Computed values

[vdW-DF3-opt2] K2NaBP2 [Ibam]: volume = 22.6 Å³/atom; vs observed: K2NaBP2 (C2/m): volume = 27.16 Å³/atom (diffraction)
[HSE] Li2Mg4O5 [P-3m1]: calculated band gap = 6.57 eV
[r2SCAN+rVV10] Zr2BSb [P63/mmc]: density = 6.86 g/cm³, energy above competing phases = 176 meV/atom, cohesive energy = 6.02 eV/atom, states at Fermi level = 0.46 per eV per atom
[r2SCAN+rVV10] La3B2N4 [Immm]: formation energy = -1.57 eV/atom
[r2SCAN+rVV10] ZnIr2Se4 [Fd-3m]: net magnetic moment = 0.00 μB/atom
[HSE] SrBrCl [P4/nmm]: calculated band gap = 5.66 eV
[r2SCAN, of the electrons alone, at long wavelengths] RbNa2O(OH) [I4mm]: refractive index = 1.667, birefringence = 0.046
[HSE] LiPbF3 [R3c]: calculated band gap = 5.67 eV